Simulation summary

- ScGeTe4 in Cmc2_1, No. 36: r²SCAN+rVV10 (remark: without scattering by electrons; metallic, and in good metals electrons carry most of the heat; the lattice part leaves out scattering by electrons, so may be too high) κph,a (300 K, r2SCAN BTE) 3.77 W/mK, lattice thermal conductivity along the b axis at 300 K (BTE, r2SCAN) 0.61 W/mK, c-axis lattice thermal conductivity at 300 K from the Boltzmann transport equation with r2SCAN 1.20 W/mK, isotopically pure average lattice thermal conductivity at 300 K (r2SCAN, BTE) 1.90 W/mK, highest principal lattice thermal conductivity (LTC) at 300 K from an r2SCAN phonon BTE calculation 3.77 W/mK
- Ga2SbSe4 in P4/nnc, No. 126: r²SCAN+rVV10 κph,a (300 K, r2SCAN BTE) 1.88 W/mK, lattice thermal conductivity along the b axis at 300 K (BTE, r2SCAN) 1.88 W/mK, c-axis lattice thermal conductivity at 300 K from the Boltzmann transport equation with r2SCAN 3.87 W/mK, κ-weighted median phonon MFP (r2SCAN, BTE, 300 K) 61.6 nm, isotopically pure average lattice thermal conductivity at 300 K (r2SCAN, BTE) 2.60 W/mK, four-phonon scattering rate of heat-carrying phonons normalized to their total rate at 300 K (Boltzmann equation, r2SCAN functional) 6.6 %
- Y3ScS6 in Pnnm, No. 58: DFT (r2SCAN) κph,a (300 K, r2SCAN BTE) 1.31 W/mK, lattice thermal conductivity along the b axis at 300 K (BTE, r2SCAN) 1.56 W/mK, c-axis lattice thermal conductivity at 300 K from the Boltzmann transport equation with r2SCAN 3.76 W/mK, κ-weighted median phonon MFP (r2SCAN, BTE, 300 K) 15.4 nm, isotopically pure average lattice thermal conductivity at 300 K (r2SCAN, BTE) 2.22 W/mK, four-phonon scattering rate of heat-carrying phonons normalized to their total rate at 300 K (Boltzmann equation, r2SCAN functional) 7.0 %
- CaSiO3 in C2/c: DFT (r2SCAN) κph,a (300 K, r2SCAN BTE) 3.09 W/mK, lattice thermal conductivity along the b axis at 300 K (BTE, r2SCAN) 2.58 W/mK, c-axis lattice thermal conductivity at 300 K from the Boltzmann transport equation with r2SCAN 5.59 W/mK, κ-weighted median phonon MFP (r2SCAN, BTE, 300 K) 4.8 nm, isotopically pure average lattice thermal conductivity at 300 K (r2SCAN, BTE) 3.80 W/mK, four-phonon scattering rate of heat-carrying phonons normalized to their total rate at 300 K (Boltzmann equation, r2SCAN functional) 15.5 %; vs observed: CaSiO3 (wollastonite, P-1): thermal conductivity 4.03 W/(m K) (polycrystal, 298 K, average over crystal orientations), thermal conductivity 2.5 W/(m K)
- Zn5OSe4 in I-4m2: DFT (r2SCAN) κph,a (300 K, r2SCAN BTE) 6.77 W/mK, lattice thermal conductivity along the b axis at 300 K (BTE, r2SCAN) 6.77 W/mK, c-axis lattice thermal conductivity at 300 K from the Boltzmann transport equation with r2SCAN 4.46 W/mK, κ-weighted median phonon MFP (r2SCAN, BTE, 300 K) 69.1 nm, isotopically pure average lattice thermal conductivity at 300 K (r2SCAN, BTE) 6.15 W/mK, four-phonon scattering rate of heat-carrying phonons normalized to their total rate at 300 K (Boltzmann equation, r2SCAN functional) 16.2 %
- GeSiS4 in I-4: DFT (r2SCAN) κph,a (300 K, r2SCAN BTE) 8.28 W/mK, lattice thermal conductivity along the b axis at 300 K (BTE, r2SCAN) 8.28 W/mK, c-axis lattice thermal conductivity at 300 K from the Boltzmann transport equation with r2SCAN 11.09 W/mK, κ-weighted median phonon MFP (r2SCAN, BTE, 300 K) 49.5 nm, isotopically pure average lattice thermal conductivity at 300 K (r2SCAN, BTE) 9.42 W/mK, four-phonon scattering rate of heat-carrying phonons normalized to their total rate at 300 K (Boltzmann equation, r2SCAN functional) 10.4 %
- alpha-LiAlSi2O6: DFT (r2SCAN) κph,a (300 K, r2SCAN BTE) 3.69 W/mK, lattice thermal conductivity along the b axis at 300 K (BTE, r2SCAN) 3.89 W/mK, c-axis lattice thermal conductivity at 300 K from the Boltzmann transport equation with r2SCAN 6.38 W/mK, κ-weighted median phonon MFP (r2SCAN, BTE, 300 K) 12.9 nm, isotopically pure average lattice thermal conductivity at 300 K (r2SCAN, BTE) 4.68 W/mK, four-phonon scattering rate of heat-carrying phonons normalized to their total rate at 300 K (Boltzmann equation, r2SCAN functional) 21.0 %; vs observed: thermal conductivity 5.65 W/(m K) (spodumene, 298 K, natural)
- BaLaCuS3 in Pnma, No. 62: DFT (r2SCAN) κph,a (300 K, r2SCAN BTE) 1.77 W/mK, lattice thermal conductivity along the b axis at 300 K (BTE, r2SCAN) 2.23 W/mK, c-axis lattice thermal conductivity at 300 K from the Boltzmann transport equation with r2SCAN 1.68 W/mK, κ-weighted median phonon MFP (r2SCAN, BTE, 300 K) 25.9 nm, isotopically pure average lattice thermal conductivity at 300 K (r2SCAN, BTE) 1.90 W/mK, four-phonon scattering rate of heat-carrying phonons normalized to their total rate at 300 K (Boltzmann equation, r2SCAN functional) 6.2 %
- Al4CO4 (aluminum tetraoxycarbide) in Cmc2_1, No. 36: DFT (r2SCAN) κph,a (300 K, r2SCAN BTE) 59.75 W/mK, lattice thermal conductivity along the b axis at 300 K (BTE, r2SCAN) 37.10 W/mK, c-axis lattice thermal conductivity at 300 K from the Boltzmann transport equation with r2SCAN 46.35 W/mK, κ-weighted median phonon MFP (r2SCAN, BTE, 300 K) 201.1 nm, isotopically pure average lattice thermal conductivity at 300 K (r2SCAN, BTE) 47.82 W/mK, four-phonon scattering rate of heat-carrying phonons normalized to their total rate at 300 K (Boltzmann equation, r2SCAN functional) 3.2 %
- CuZnGaTe3 in Cm, No. 8: r²SCAN+rVV10 κph,a (300 K, r2SCAN BTE) 11.47 W/mK, lattice thermal conductivity along the b axis at 300 K (BTE, r2SCAN) 12.86 W/mK, c-axis lattice thermal conductivity at 300 K from the Boltzmann transport equation with r2SCAN 10.87 W/mK, κ-weighted median phonon MFP (r2SCAN, BTE, 300 K) 138.5 nm, isotopically pure average lattice thermal conductivity at 300 K (r2SCAN, BTE) 12.11 W/mK, four-phonon scattering rate of heat-carrying phonons normalized to their total rate at 300 K (Boltzmann equation, r2SCAN functional) 15.8 %
- ordered Mg0.5Cd0.5Se0.5S0.5 in P3m1, No. 156: DFT (r2SCAN) κph,a (300 K, r2SCAN BTE) 10.69 W/mK, lattice thermal conductivity along the b axis at 300 K (BTE, r2SCAN) 10.69 W/mK, c-axis lattice thermal conductivity at 300 K from the Boltzmann transport equation with r2SCAN 7.53 W/mK, κ-weighted median phonon MFP (r2SCAN, BTE, 300 K) 39.9 nm, isotopically pure average lattice thermal conductivity at 300 K (r2SCAN, BTE) 9.97 W/mK, four-phonon scattering rate of heat-carrying phonons normalized to their total rate at 300 K (Boltzmann equation, r2SCAN functional) 19.7 %
- Cu2BeSiS4 in I-42m, No. 121: DFT (r2SCAN) κph,a (300 K, r2SCAN BTE) 10.42 W/mK, lattice thermal conductivity along the b axis at 300 K (BTE, r2SCAN) 10.42 W/mK, c-axis lattice thermal conductivity at 300 K from the Boltzmann transport equation with r2SCAN 9.34 W/mK, κ-weighted median phonon MFP (r2SCAN, BTE, 300 K) 127.1 nm, isotopically pure average lattice thermal conductivity at 300 K (r2SCAN, BTE) 10.16 W/mK, four-phonon scattering rate of heat-carrying phonons normalized to their total rate at 300 K (Boltzmann equation, r2SCAN functional) 11.3 %
- AgCdGaTe3 in Cm, No. 8: r²SCAN+rVV10 κph,a (300 K, r2SCAN BTE) 1.42 W/mK, lattice thermal conductivity along the b axis at 300 K (BTE, r2SCAN) 1.88 W/mK, c-axis lattice thermal conductivity at 300 K from the Boltzmann transport equation with r2SCAN 1.47 W/mK, κ-weighted median phonon MFP (r2SCAN, BTE, 300 K) 41.5 nm, isotopically pure average lattice thermal conductivity at 300 K (r2SCAN, BTE) 1.61 W/mK, four-phonon scattering rate of heat-carrying phonons normalized to their total rate at 300 K (Boltzmann equation, r2SCAN functional) 30.0 %
- C-type lutetium pyrosilicate: DFT (r2SCAN) κph,a (300 K, r2SCAN BTE) 11.00 W/mK, lattice thermal conductivity along the b axis at 300 K (BTE, r2SCAN) 7.20 W/mK, c-axis lattice thermal conductivity at 300 K from the Boltzmann transport equation with r2SCAN 9.41 W/mK, κ-weighted median phonon MFP (r2SCAN, BTE, 300 K) 72.7 nm, isotopically pure average lattice thermal conductivity at 300 K (r2SCAN, BTE) 9.30 W/mK, four-phonon scattering rate of heat-carrying phonons normalized to their total rate at 300 K (Boltzmann equation, r2SCAN functional) 10.3 %; vs observed: thermal conductivity 8.7 W/(m K) (polycrystal, 295 K, steady-state thermoreflectance)
- MgB2C2 in Pnnm: DFT (r2SCAN) κph,a (300 K, r2SCAN BTE) 52.13 W/mK, lattice thermal conductivity along the b axis at 300 K (BTE, r2SCAN) 12.38 W/mK, c-axis lattice thermal conductivity at 300 K from the Boltzmann transport equation with r2SCAN 82.26 W/mK, κ-weighted median phonon MFP (r2SCAN, BTE, 300 K) 22.0 nm, isotopically pure average lattice thermal conductivity at 300 K (r2SCAN, BTE) 56.28 W/mK, four-phonon scattering rate of heat-carrying phonons normalized to their total rate at 300 K (Boltzmann equation, r2SCAN functional) 4.3 %
- Sr6ScGa(BO3)6 in R-3: DFT (r2SCAN) κph,a (300 K, r2SCAN BTE) 2.39 W/mK, lattice thermal conductivity along the b axis at 300 K (BTE, r2SCAN) 2.39 W/mK, c-axis lattice thermal conductivity at 300 K from the Boltzmann transport equation with r2SCAN 3.21 W/mK, κ-weighted median phonon MFP (r2SCAN, BTE, 300 K) 26.8 nm, isotopically pure average lattice thermal conductivity at 300 K (r2SCAN, BTE) 2.68 W/mK, four-phonon scattering rate of heat-carrying phonons normalized to their total rate at 300 K (Boltzmann equation, r2SCAN functional) 6.5 %
- ZnGaPS in R3m, No. 160: DFT (r2SCAN) κph,a (300 K, r2SCAN BTE) 30.34 W/mK, lattice thermal conductivity along the b axis at 300 K (BTE, r2SCAN) 30.34 W/mK, c-axis lattice thermal conductivity at 300 K from the Boltzmann transport equation with r2SCAN 33.00 W/mK, κ-weighted median phonon MFP (r2SCAN, BTE, 300 K) 411.1 nm, isotopically pure average lattice thermal conductivity at 300 K (r2SCAN, BTE) 32.65 W/mK, four-phonon scattering rate of heat-carrying phonons normalized to their total rate at 300 K (Boltzmann equation, r2SCAN functional) 10.2 %
- spinel zinc gallate in Fd-3m, No. 227: DFT (r2SCAN) κph,a (300 K, r2SCAN BTE) 23.79 W/mK, lattice thermal conductivity along the b axis at 300 K (BTE, r2SCAN) 23.79 W/mK, c-axis lattice thermal conductivity at 300 K from the Boltzmann transport equation with r2SCAN 23.79 W/mK, κ-weighted median phonon MFP (r2SCAN, BTE, 300 K) 182.9 nm, isotopically pure average lattice thermal conductivity at 300 K (r2SCAN, BTE) 24.17 W/mK, four-phonon scattering rate of heat-carrying phonons normalized to their total rate at 300 K (Boltzmann equation, r2SCAN functional) 4.2 %; vs observed: thermal conductivity 22.1 W/(m K) (single crystal, 295 K, laser flash diffusivity), thermal conductivity 22.1 W/(m K) (spinel, single crystal, 298 K)
- CsLuCdTe3 in Cmcm, No. 63: r²SCAN+rVV10 κph,a (300 K, r2SCAN BTE) 1.65 W/mK, lattice thermal conductivity along the b axis at 300 K (BTE, r2SCAN) 0.47 W/mK, c-axis lattice thermal conductivity at 300 K from the Boltzmann transport equation with r2SCAN 1.19 W/mK, κ-weighted median phonon MFP (r2SCAN, BTE, 300 K) 16.0 nm, isotopically pure average lattice thermal conductivity at 300 K (r2SCAN, BTE) 1.11 W/mK, four-phonon scattering rate of heat-carrying phonons normalized to their total rate at 300 K (Boltzmann equation, r2SCAN functional) 12.7 %
- Ge(TeO3)2 in P2_1/c, No. 14: DFT (r2SCAN) κph,a (300 K, r2SCAN BTE) 11.19 W/mK, lattice thermal conductivity along the b axis at 300 K (BTE, r2SCAN) 4.55 W/mK, c-axis lattice thermal conductivity at 300 K from the Boltzmann transport equation with r2SCAN 7.32 W/mK, κ-weighted median phonon MFP (r2SCAN, BTE, 300 K) 59.4 nm, isotopically pure average lattice thermal conductivity at 300 K (r2SCAN, BTE) 7.45 W/mK, four-phonon scattering rate of heat-carrying phonons normalized to their total rate at 300 K (Boltzmann equation, r2SCAN functional) 6.0 %
- kesterite CZTS: DFT (r2SCAN) κph,a (300 K, r2SCAN BTE) 9.44 W/mK, lattice thermal conductivity along the b axis at 300 K (BTE, r2SCAN) 9.44 W/mK, c-axis lattice thermal conductivity at 300 K from the Boltzmann transport equation with r2SCAN 9.51 W/mK, κ-weighted median phonon MFP (r2SCAN, BTE, 300 K) 201.9 nm, isotopically pure average lattice thermal conductivity at 300 K (r2SCAN, BTE) 9.56 W/mK, four-phonon scattering rate of heat-carrying phonons normalized to their total rate at 300 K (Boltzmann equation, r2SCAN functional) 16.8 %; vs observed: thermal conductivity 4.72 W/(m K) (300 K)
- ordered Mg0.5Zn0.5S in P-4m2, No. 115: r²SCAN+rVV10 κph,a (300 K, r2SCAN BTE) 19.18 W/mK, lattice thermal conductivity along the b axis at 300 K (BTE, r2SCAN) 19.18 W/mK, c-axis lattice thermal conductivity at 300 K from the Boltzmann transport equation with r2SCAN 15.45 W/mK, κ-weighted median phonon MFP (r2SCAN, BTE, 300 K) 104.5 nm, isotopically pure average lattice thermal conductivity at 300 K (r2SCAN, BTE) 18.85 W/mK, four-phonon scattering rate of heat-carrying phonons normalized to their total rate at 300 K (Boltzmann equation, r2SCAN functional) 10.0 %
- Li2ZnSnS4 in Pc, No. 7: DFT (r2SCAN) κph,a (300 K, r2SCAN BTE) 8.79 W/mK, lattice thermal conductivity along the b axis at 300 K (BTE, r2SCAN) 7.68 W/mK, c-axis lattice thermal conductivity at 300 K from the Boltzmann transport equation with r2SCAN 7.82 W/mK, κ-weighted median phonon MFP (r2SCAN, BTE, 300 K) 116.4 nm, isotopically pure average lattice thermal conductivity at 300 K (r2SCAN, BTE) 8.05 W/mK, four-phonon scattering rate of heat-carrying phonons normalized to their total rate at 300 K (Boltzmann equation, r2SCAN functional) 10.8 %
- Ag2O3 in Fdd2: DFT (r2SCAN) κph,a (300 K, r2SCAN BTE) 33.57 W/mK, lattice thermal conductivity along the b axis at 300 K (BTE, r2SCAN) 24.18 W/mK, c-axis lattice thermal conductivity at 300 K from the Boltzmann transport equation with r2SCAN 12.98 W/mK, κ-weighted median phonon MFP (r2SCAN, BTE, 300 K) 84.8 nm, isotopically pure average lattice thermal conductivity at 300 K (r2SCAN, BTE) 23.99 W/mK, four-phonon scattering rate of heat-carrying phonons normalized to their total rate at 300 K (Boltzmann equation, r2SCAN functional) 5.6 %